[PBEsol] CdZn₂Co₆Si₃ (#65): lattice constant a = 3.803 Å, lattice constant b = 11.42 Å, lattice constant c = 6.254 Å, density = 8.328 g/cm³, mean distance to the nearest neighbour = 2.376 Å
[HSE06+D3] α-carbon tetrafluoride, at 1.5 GPa: volume = 12 Å³ per atom; vs observed: CF4 (C2/c) at ambient pressure: volume 13.32 Å³/atom (diffraction)
[r2SCAN+rVV10] Pd2CoNiSb8 (P-1), +1.5% biaxial strain in the (001) plane: density of states within about 0.4 eV of the Fermi level = 0.430 states/eV per atom, energy relative to the unstrained cell = 5.892 meV/atom, mean in-plane stress, positive in tension = 2.580 GPa
[LAK] Cu₅NiPt₄ (#123), +2% biaxial strain in the (001) plane, other dimensions held: magnetic moment = 0.1 μB per atom